Computed values

compound  space group  case  measured  functional  remark  result
Ir2PdMg3  Cmmm  -  -  HSE  without LO-TO splitting  highest zone-center phonon frequency 328 cm⁻¹
PtCuCaSi2  I-4m2  (001) biaxial strain, ε∥ = +2.4%, ε⊥ = 0  -  PET-OMAD-S (machine-learned potential)  without LO-TO splitting  highest zone-center phonon frequency 362 cm⁻¹
CaSiP2O8  C2/m  -  -  r²SCAN+D3(BJ)-ATM  -  volume 10.9 Å³ per atom
Cu2SrSi2  Fmmm  -  Cu2SrSi2 (I4/mmm): volume = 17.64 Å³/atom (diffraction)  PET-OMAD-S (machine-learned potential)  -  volume 16.8 Å³ per atom
Rb3TlSi2Se6  P1  -  -  r²SCAN  -  formation energy -1.01 eV per atom
NbBaP2O8  C2/m  ε_[100] = +0.75%, uniaxial  -  HSE  doubtful: a missing or small moment may come from starting with too little spin, or none  theoretical band gap 0.00 eV
Al2La6O  Fm-3m  -  -  HISS  -  volume 29.5 Å³ per atom
AuK5P2  R-3m  -  AuK5P2 (P63/mmc): volume = 32.18 Å³/atom (diffraction)  GGA-PBEsol  -  volume 29.4 Å³ per atom